Simulation summary

When barium hydride (space group P4/nmm) is calculated with HSE06, the calculated minimum direct band gap is 4.40 eV.
When β-sodium disulfide (space group P6₃/mmc) is calculated with HSE06, the calculated minimum direct band gap is 2.37 eV, the crystal density is 2.05 g/cm3 and the E_compound − E_competing phases is -15 meV atom⁻¹. In experiments on NaS (P63/mmc), the density is 2.05 g/cm³ (β, Li2O2 type).
When BaH₃BO₄ (space group R3) is calculated with r²SCAN+rVV10, the calculated minimum direct band gap is 5.05 eV.
We ran HSEsol on the calcium yttrium selenide CaY₂Se₄ (space group P2/m) and found that its calculated minimum direct band gap is 1.85 eV, its crystal density is 4.59 g/cm3 and its E_compound − E_competing phases is 14 meV atom⁻¹. In the lab, CaY2Se4 (Yb3Se4 type) shows a density of 4.47 g/cm³ (X-ray).
When Y₃AsTe₂Cl₂ (space group Immm) is calculated with r²SCAN+rVV10, the calculated minimum direct band gap is 1.03 eV.
We ran HSE06 on the calcium yttrium fluoride Ca₂YF₇ (space group Immm) and found that its calculated minimum direct band gap is 8.52 eV.
We ran HSE06+D3 on sodium antimony disulfide (space group Pna2₁) and found that its calculated minimum direct band gap is 1.71 eV, its crystal density is 3.81 g/cm3 and its E_compound − E_competing phases is 56 meV atom⁻¹. As measured, NaSbS2 (alloy, Fm-3m) has a smallest direct gap of 2.0 eV (film, optical absorption). As measured, NaSbS2 (β, NaCl type, high-temperature modification, Fm-3m) has a density of 3.6 g/cm³ (X-ray density).
We ran HSE06 on NaRh₂O₃(OH) (space group P2₁/m) and found that its calculated minimum direct band gap is 3.26 eV.
When BaLaAlHfO₆ (space group F4̄3m) is calculated with r2SCAN, the calculated minimum direct band gap is 3.96 eV.
We ran HSE06 on K2NiF4-type Rb2MgF4 (space group I4/mmm) and found that its calculated minimum direct band gap is 8.59 eV, its crystal density is 3.89 g/cm3 and its E_compound − E_competing phases is -10 meV atom⁻¹.
We ran r²SCANh on Cs2TeO3 (space group P3m1) and found that its calculated minimum direct band gap is 4.46 eV and its crystal density is 4.50 g/cm3.
When the strontium thorium fluoride SrThF₆ (space group P6̄) is calculated with PBE0, the calculated minimum direct band gap is 10.08 eV, the crystal density is 5.44 g/cm3 and the E_compound − E_competing phases is -4 meV atom⁻¹.
We ran HSE06 on the cesium silver antimonide Cs₃Ag₃Sb₂ (space group R3̄m) and found that its calculated minimum direct band gap is 1.97 eV.
When LiAlSiS₄ (space group I4̄) is calculated with HSEsol, the calculated minimum direct band gap is 4.50 eV, the crystal density is 2.17 g/cm3 and the E_compound − E_competing phases is 8 meV atom⁻¹.
When lithium tetrafluoroaluminate (space group P2₁/c) is calculated with HSE06, the calculated minimum direct band gap is 10.20 eV.
We ran r²SCAN+rVV10 on LiBeSb (space group P63mc) and found that its calculated minimum direct band gap is 1.47 eV.
When HgWO4 (space group I41/a) is calculated with HSE06, the calculated minimum direct band gap is 3.59 eV, the crystal density is 9.43 g/cm3 and the E_compound − E_competing phases is 80 meV atom⁻¹. Measurements on HgWO4 (monoclinic, C2/c) find a density of 9.212 g/cm³.
When germania (space group I4₁32) is calculated with PBE, the calculated minimum direct band gap is 3.33 eV. In experiments on GeO2 (rutile, P42/mnm), the band gap is 4.68 eV.
We ran PBEsol on BaAg2O2 (space group I41/amd) and found that its calculated minimum direct band gap is 1.88 eV.
When the cesium sodium gadolinium telluride Cs₄NaGdTe₄ (space group I4̄) is calculated with PBE, the calculated minimum direct band gap is 1.43 eV.
When the calcium manganese fluoride CaMn₂F₆ (space group Pmn2₁) is calculated with r²SCAN+U, the calculated minimum direct band gap is 4.38 eV.
We ran r²SCAN+rVV10 on the lead tin oxide PbSn₃O₈ (space group Pmn2₁) and found that its calculated minimum direct band gap is 0.74 eV.
When RbBaHfTaO6 (space group P4/nmm) is calculated with r2SCAN, the calculated minimum direct band gap is 3.38 eV.
We ran HSE06 on dysprosium aluminate (space group Pnma) (remark: 4f levels left out) and found that its calculated minimum direct band gap is 7.50 eV.
When the cesium barium tantalum sulfide CsBaTa₂S₆ (space group Cm) is calculated with HSE06, the calculated minimum direct band gap is 0.99 eV.
When the copper magnesium oxide Cu₃Mg₅O₈ (space group Pccm) is calculated with r2SCAN, the calculated minimum direct band gap is 0.34 eV.
When the lithium aluminum vanadium oxide LiAlV₄O₆ (space group C2/m) is calculated with PBE+U, the calculated minimum direct band gap is 2.17 eV.
When the lead manganese fluoride PbMnF₆ (space group R3̄) is calculated with HSE06, the calculated minimum direct band gap is 4.32 eV and the crystal density is 4.57 g/cm3.
When Si₄H₉Cl₅ (space group P1) is calculated with r²SCAN+D4, the calculated minimum direct band gap is 3.41 eV.
We ran r²SCAN+rVV10 on Re₂Se₃S (space group P1̄) and found that its calculated minimum direct band gap is 1.22 eV.
When the rubidium potassium chromium oxide Rb₂KCrO₄ (space group P1̄) is calculated with r²SCAN+U, the calculated minimum direct band gap is 0.56 eV.
When the cesium silver telluride Cs₃AgTe₂ (space group R3̄c) is calculated with HSE06, the calculated minimum direct band gap is 2.71 eV.